First-principles data

With PBEsol, we obtain for the (110) surface of Cs2ThH2S4 (space group P-1) (9.8 Å film) a specific surface energy of 0.34 J m-2.
With HSE06, we obtain for a (11-20)-oriented surface of SrMg5P4 (space group P-3m1) (4.2 Å film) a calculated Eg^dir of 2.048 eV.
Calculations on SrCuInS3 (space group P21/m) with SevenNet-0 (machine-learned potential) yield a Voigt–Reuss–Hill shear modulus of 21.40 GPa, an E_VRH of 56.14 GPa, a Hill-averaged Poisson ratio of 0.312, a speed of sound (longitudinal, polycrystalline) of 4.159 km s⁻¹, a transverse acoustic velocity vT in polycrystalline form of 2.176 km s⁻¹ and a Debye temperature (elastic) of 257.9 K.
With r²SCAN, we obtain for a neutral Cu vacancy in NiCuAl (space group I4mm) (27-atom cell) a density of electronic states g(E) within roughly 0.4 eV on either side of the Fermi level of 0.463 states/eV per atom.
Calculations on a Cd-for-Cu substitution in LaCu2Sb2Se2O4 (space group Fmmm) (1 in 6) with r2SCAN+rVV10 yield an a of 5.477 Å, a b of 5.489 Å, a cell parameter along the c axis of 24.84 Å, an average distance from the impurity site to the 8 nearest atoms of 2.704 Å and a ΔV_atom/V_atom of 2.241 %.
Calculations on Al4Zr2C5 (space group C2/m) with r²SCAN yield an a of 5.788 Å, a b of 3.342 Å and a cell parameter along the c axis of 13.80 Å.
With GW (G0W0@HSE06), we obtain for wurtzite ZnS (space group P63mc) a calculated largest gap near EF of 3.816 eV and a calculated energy of the lowest unoccupied state relative to the highest occupied state of 3.816 eV. Measurements on it find a band gap of 3.91 eV (2H, 2 K, gap at Gamma).
Calculations on a neutral Ge vacancy (site 2 of 10) in Ge10SiC (space group Cm) (36-atom cell, from the pure elements) with PBEsol yield an E_form of 1.87 eV.
Calculations on strontium arsenide (space group P-3m1) with PBEsol (remark: doubtful) yield a ⟨ε∞⟩ of 8.954 and a long-wavelength index of refraction (isotropic average) of 2.992.
With r²SCAN, we obtain for Zr2Ta2Rh (space group I4/mmm) a density of electronic states g(E) within roughly 0.2 eV on either side of the Fermi level of 0.952 states/eV per atom.
With r²SCAN, we obtain for SrCaMgP2 (space group Cmc21) a harmonic mean of the directional hole effective masses of 0.512 mₑ.
Calculations on AgBiF4 (space group I41md) with HSE06 yield a calculated largest gap near EF of 4.752 eV and a calculated energy of the lowest unoccupied state relative to the highest occupied state of 4.752 eV.
With r2SCAN+D4, we obtain for a (111)-oriented surface of ceria (cerium dioxide) (9.3 Å film) an ionization energy of 6.56 eV. Experimentally, CeO2 (Fm-3m) has an ionisation energy of 7.7 eV (film, (111) face, photoelectron spectroscopy).
With r2SCAN+SOC, we obtain for a neutral Sb vacancy in PdCu4Sb (space group F-43m) (24-atom cell, from the pure elements) an E_form of 1.94 eV.
Calculations on BaCaAu2 (space group P4/mmm) with OFR2 (remark: doubtful: it includes the strain energy of another functional's geometry) yield an E_f of -0.71 eV/atom.
With HISS, we obtain for EuIrSn2 (space group Cmcm) a density of electronic states g(E) within roughly 0.2 eV on either side of the Fermi level of 0.291 states/eV per atom, a spin polarization P close to the Fermi level of -5.21 % and a largest local magnetic moment (spin contribution) of 6.953 μ_B.
Calculations on a Bi-for-Ta substitution in L12 TaCo3 (space group Pm-3m) (1 in 8) with PBEsol yield a density of electronic states g(E) within roughly 0.4 eV on either side of the Fermi level of 1.143 states/eV per atom.
Calculations on a neutral O vacancy (next to 2 Ca and 4 Sr) in Sr3CaO4 (space group Pm-3m) (32-atom cell) with DD-r2SCANH yield a calculated largest gap near EF of 3.542 eV and a calculated energy of the lowest unoccupied state relative to the highest occupied state of 2.189 eV.
With r2SCAN+SOC, we obtain for a neutral B interstitial in Hf5TiC6 (space group P-3m1) (36-atom cell, from the pure elements) (remark: doubtful: it includes the strain energy of another functional's geometry) an E_form of 1.45 eV.
With HISS, we obtain for a sheet of In8TeS2Se5 (space group Pm) (1 layer) (remark: doubtful) a CBM depth below vacuum of 3.98 eV.
With HSE06, we obtain for the (010) surface of RhSbO4 (space group P21/c) (4.6 Å film) a calculated Eg^dir of 2.613 eV.
Calculations on normal spinel magnesium aluminum oxide with r²SCAN yield a cell volume per atom of 9.4 Å³/atom. When it is measured, the volume is 9.87 Å³/atom (diffraction).
Calculations on a Mn-for-vanadium substitution in wolframite-type indium vanadate (1 in 4) with PBEsol yield a total spin moment ms of the cell of 1.998 μ_B and a largest local magnetic moment (spin contribution) of 1.849 μ_B.
Calculations on Hg3ZnS2Se2 (space group Cmm2) with AM05 yield a calculated energy of the lowest unoccupied state relative to the highest occupied state of 0.000 eV.
Calculations on NiAgCu5 (space group I4mm) with LDA (remark: doubtful: it includes the strain energy of another functional's geometry) yield an E_f of 0.06 eV/atom.
Calculations on a Hg-for-Cu substitution in 2H delafossite YCuO2 (1 in 8) with PBEsol yield a total spin moment ms of the cell of 1 μ_B and a largest local magnetic moment (spin contribution) of 0.190 μ_B.
Calculations on a (010)-oriented surface of lithium metaplumbate (space group C2/c) (4.6 Å film) with HSE06 yield a calculated electronic band gap of 2.52 eV.
Calculations on a Ga-for-Si substitution in HfWSi (space group Pnma) (1 in 8) with PET-OMAD-S (machine-learned potential) yield a substitution energy of 1.04 eV.
With r²SCAN, we obtain for a neutral In vacancy (4-fold site) in In2AlN2As (space group P3m1) (24-atom cell) an average outward relaxation of the first-neighbor shell around the defect of 0.183 Å and a maximum host-atom displacement Δr_max of 0.210 Å.
With PBEsol, we obtain for HfRhAs (space group P-62m) a cell volume per atom of 16.0 Å³/atom.
Calculations on a Sn-for-Ti substitution (site 1 of 2) in La2Ti2SiO9 (space group C2/m) (1 in 4) with r²SCAN yield a substitution energy of 5.17 eV.
Calculations on a neutral Sr vacancy (site 1 of 2) in Sr3Ta2TiO9 (space group P-3m1) (45-atom cell) with MS-PBEl yield a density of electronic states g(E) within roughly 0.4 eV on either side of the Fermi level of 0.202 states/eV per atom.